First-principles data

- tetragonal Pt$_8$Sn (I4/mmm), (001) slab, 7.9 Å thick film: DFT (PBEsol) work function 5.45 eV
- AgPS (Pnma), Bi substituting for S, 1 in 8: DFT (r2SCAN) lattice constant a 12.24 Å, lattice constant b 3.499 Å, lattice constant c 5.985 Å, mean distance from the doped site to its nearest neighbour 2.611 Å, change in volume per atom 2.668 %
- CaSnN2 (R-3m), (11-20) surface, 13.2 Å film: vdW-DF3-opt2 calculated band gap 0.40 eV [experiment: bulk CaSnN2 (R-3m): band gap 2.3 eV (UV-vis diffuse reflectance)]
- YNiIn (P31m), Sc substituting for Y, 1 in 9: HSE03 density of states within about 0.4 eV of the Fermi level 0.564 states/eV per atom
- tetragonal YScAg$_4$ (P4/mmm), (101) slab, 10.0 Å thick film: DFT (r2SCAN) work function 4.18 eV
- Au2Bi3 (P63/mmc), (0001) surface, 20.0 Å film: DFT (PBEsol) surface energy 0.58 J/m2
- VNbGe2Sb2 (P4mm), substitutional Sc impurity at the Nb site, 1 in 4: hybrid DFT (HSE06) (remark: doubtful: it includes the strain energy of another functional's geometry) substitution energy -0.11 eV
- tetragonal FePt$_2$Ga (I4/mmm): MACE-MPA-0 (machine-learned potential) shear modulus (Hill average) 54.04 GPa, Young's modulus (Hill average) 147.5 GPa, elastic constant C11 234.4 GPa, elastic constant C12 159.0 GPa, elastic constant C13 153.9 GPa, elastic constant C33 227.4 GPa
- hexagonal FrScSe$_2$ (P6$_3$/mmc), (11$\bar{2}$0) slab, 6.0 Å thick film: PET-MAD-S 1.6 (machine-learned potential) surface energy 0.42 J/m2
- Sc$_5$Pd$_4$Al, thin (101)-oriented layer, around 10 Å thick, {510} surface in the parent cubic setting, substitutional Au on the outermost Pd sites: DFT (PBEsol) work function 3.80 eV
- cubic PdAl$_2$ (Fm$\bar{3}$m), Pd-site Fe (FePd), sublattice concentration 1/16: DFT (r2SCAN) lattice constant a 5.887 Å, mean distance from the doped site to its 8 nearest neighbours 2.435 Å, change in volume per atom -0.740 %
- monoclinic Na$_2$ScSbS$_4$ (P2/m): DFT (PBEsol) mean electronic relative permittivity 8.045, long-wavelength refractive index (mean over directions) 2.836
- rhombohedral cesium hexafluoroaurate (CsAuF$_6$) (R$\bar{3}$m), (11$\bar{2}$0) slab, 16.1 Å thick film: HSE12 calculated band gap 5.20 eV
- tetragonal ScV$_2$ (I4/mmm): DFT (LDA) calculated band gap 0.00 eV
- hexagonal Mn$_3$Ge (P6$_3$/mmc): HISS density of states within about 0.2 eV of the Fermi level 0.357 states/eV per atom, spin polarisation near the Fermi level -27.29 %, largest spin moment on one atom 3.623 μB [experiment: ordered moment 2 μB (hexagonal, for Mn, neutron diffraction)]
- orthorhombic CaMgS$_2$ (Cmcm): PBEsol+D3(BJ) electron effective mass 0.57 m_e